Simulation summary

CoO8Cl2 (R-3), sheet, 1 layer | rVV10 | energy of cleavage: 0.22 J/m^2
cubic PuSb(001) slab (No. 225), 9.2 Å thin film | optB86b-vdW | net magnetic moment μ: 2.51 μB/atom
cubic Al2CuPd(110) slab (No. 225), 6.4 Å thin film | DFT (PBEsol) (remark: doubtful) | electronic density of states near the Fermi level (within about 0.2 eV): 0.382 states/eV per atom
tetragonal Ag2Al2Co (No. 107), substitutional Ga impurity at the Al site (12-fold site), 1 of 10 replaced | PET-OMat-S (machine-learned potential) | substitution energy E_sub: 0.27 eV
trigonal BaF6V2(11-20) slab (No. 162), 5.5 Å thin film | DFT (r2SCAN) (remark: not the ground state) | E_vac − E_VBM: 3.54 eV
tetragonal KN3 (I4/mcm) | DFT (LDA) | C44: 14.52 GPa | ν_VRH: 0.291 | longitudinal sound speed in the polycrystalline material: 5.029 km/s | polycrystalline transverse sound velocity: 2.729 km/s | elastic Debye temperature θD: 370.4 K; vs expt.: C44 8.8 GPa (ultrasonic)
tetragonal CoGa5Y (No. 123), substitutional Ni impurity at the Co site, 1 of 4 replaced | DFT (r2SCAN) | substitution energy E_sub: -0.16 eV
monoclinic Hf2S3Se (No. 11) | rVV10 | enthalpy of formation: -1.59 eV per atom
PScSr, slab cut parallel to the (100) plane, approximately 10 Å thick, indexed in the ordered unit cell, with Zr on the outermost Sc sites | DFT (PBEsol) | electronic density of states near the Fermi level (within about 0.2 eV): 1.066 states/eV per atom
tetragonal CuHf4P (No. 124), substitutional Pd impurity at the Cu site, 1 of 4 replaced | SOGGA | electronic density of states near the Fermi level (within about 0.4 eV): 0.804 states/eV per atom
monoclinic N6ScY2Zr3(010) slab (No. 12), 9.8 Å thin film | DFT (r2SCAN) | γ_surf: 2.54 J/m^2
Co3Pt3Ni (R3m) | DFT (r2SCAN) | enthalpy of formation: -0.02 eV per atom
Sc2V2As3PO16 (Cm) | PET-OMat-S (machine-learned potential) | volume: 12.5 Å³/atom
trigonal Au2Ga2MgSr (No. 164) | DFT (PBEsol) (remark: without LO-TO splitting) | highest Γ-point phonon frequency: 227 cm-1
Ru2CuAl3 (P4/nmm), neutral C interstitial, 24-atom cell, from the pure elements | hybrid DFT (HSE06) (remark: doubtful: it includes the strain energy of another functional's geometry) | formation enthalpy: 3.50 eV
trigonal LaMgRu (No. 157), neutral La vacancy, supercell size: 27 atoms | HISS | electronic density of states near the Fermi level (within about 0.4 eV): 0.377 states/eV per atom
L10 AlMn, substitutional As impurity at the Al site, 1 of 16 replaced | DFT (r2SCAN) | cell parameter a: 2.703 Å | c-axis lattice parameter: 3.676 Å | ⟨dNN⟩ (dopant site, 12-fold coordination): 2.676 Å | volume change per atom: 0.178 %
SnGe8Si (R3m), In substituting for Ge (site 4 of 8), 1 in 24 | DFT (r2SCAN) | cell parameter a: 4.072 Å | c-axis lattice parameter: 50.20 Å | ⟨dNN⟩ (dopant site, 4-fold coordination): 2.587 Å | volume change per atom: 1.385 %
Ta6FeGa2 (P-62m) | AM05 | electronic density of states near the Fermi level (within about 0.4 eV): 0.632 states/eV per atom
T′-CuLa2O4, substitutional Rh impurity at the Cu site, 1 of 5 replaced | vdW-DF2 | electronic density of states near the Fermi level (within about 0.4 eV): 0.252 states/eV per atom | near-EF spin polarization: -32.23 % | net spin magnetic moment per cell: 1.962 μ_B | maximum spin magnetic moment on a single atom: 1.014 μ_B
TiNbFe4 (F-43m), Os substituting for Fe, 1 in 16 | PET-OMat-S (machine-learned potential) | substitution energy E_sub: -0.01 eV
rhombohedral LiS2Sn(10-10) slab (No. 166), 4.3 Å thin film | DFT (r2SCAN) | nearest-neighbor distance averaged over all atoms: 2.461 Å | vertical distance between the film's topmost and bottommost nuclei: 3.686 Å | minimum distance between any two atoms: 2.343 Å
Pd2TiZr, slab cut parallel to the (110) plane, approximately 13 Å thick, indexed in the ordered unit cell, with Pt on the outermost Pd sites | hybrid DFT (HSE06) | electronic density of states near the Fermi level (within about 0.2 eV): 0.674 states/eV per atom
monoclinic KLaO6Ti2 (No. 12), substitutional S impurity at the O site (4-fold site), 1 of 18 replaced | DFT (r2SCAN) | ⟨dNN⟩ (dopant site, 2-fold coordination): 2.462 Å | volume change per atom: -0.692 %
orthorhombic Au2CoIn3Ni10 (No. 47) | DFT (r2SCAN) | net magnetic moment μ: 0.36 μB/atom
hexagonal Mo3S6Se2V (No. 187), substitutional Cl impurity at the S site (site 2 of 3), 1 of 18 replaced | rVV10 | electronic density of states near the Fermi level (within about 0.4 eV): 0.342 states/eV per atom | maximum spin magnetic moment on a single atom: 0.835 μ_B
α-O5V2, substitutional Cu impurity at the vanadium site, 1 of 8 replaced | optB88-vdW (remark: doubtful: it includes the strain energy of another functional's geometry) | substitution energy E_sub: 9.94 eV
orthorhombic Al8Co3Cu4Rh (No. 44) | PET-OMat-S (machine-learned potential) | polycrystalline transverse sound velocity: 3.556 km/s | elastic Debye temperature θD: 504.0 K
cubic GaMn2Mo(110) slab (No. 225), 6.2 Å thin film | BEEF-vdW (remark: doubtful) | net magnetic moment μ: 1.31 μB/atom
SSb2SeTe, neutral Se vacancy in a sheet, supercell size: 20 atoms | DFT (PBEsol) | E_vac − E_VBM: 4.78 eV
Ag2HgGeSe3Te (Cm) | MACE-MPA-0 (machine-learned potential) | lowest q = 0 optical phonon frequency ν_opt (minus sign if imaginary): 18.13 cm-1
orthorhombic GaPd2Sc2 (No. 71) | PBEsol+D3(BJ)+SOC (remark: doubtful: it includes the strain energy of another functional's geometry) | enthalpy of formation: -0.82 eV per atom